First-principles data

* Al2GaInS6 in R3, +3.6% biaxial strain in the (11-20) plane: HSE06@PBE theoretical band gap 2.3 eV
* magnesia: DFT-r2SCAN theoretical band gap 5.7 eV; vs experimental value: band gap 7.8 eV (magnesia)
* wurtzite gallium(III) phosphide in P6_3mc: GW (G0W0 from PBE) theoretical band gap 1.9 eV; vs experimental value: GaP (P63mc): band gap 2.19 eV (nanostructure, film, 10 K, photoluminescence excitation)
* MgO4Zn3 in I-42m, -0.75% biaxial strain in the (001) plane: DFT-PBEsol theoretical band gap 1.2 eV; vs experimental value: Mg0.25Zn0.75O (alloy, wurtzite, P63mc): band gap 3.8 eV (film, 300 K, optical absorption)
* Ni2Ga in P63/mmc: DFT (LDA) theoretical band gap 0.0 eV
* LaYSc2O6 in P3m1: DFT-HSE06 theoretical band gap 5.0 eV
* O4SiSn in P-42_1m: TPSS theoretical band gap 2.1 eV
* Al2Mg3N4 in C2/c, +2.4% uniaxial strain along [100]: r²SCAN0 theoretical band gap 5.2 eV